DFT results

At the r2SCAN meta-GGA level, In2B3Se3 in P-1 shows a volume per atom of 32.3 Å³/atom.

At the r2SCAN meta-GGA level, ordered Mg₀.₈Hg₀.₂S in I4/m shows a volume per atom of 18.5 Å³/atom.

According to r²SCAN+rVV10, Cu2SeS in R3m has a volume per atom of 18.1 Å³/atom.

According to r²SCAN+rVV10, BaAgP in P6₃/mmc has a volume per atom of 25.7 Å³/atom. Experimentally, BaAgP (P63/mmc) has a volume of 25.76 Å³/atom (diffraction).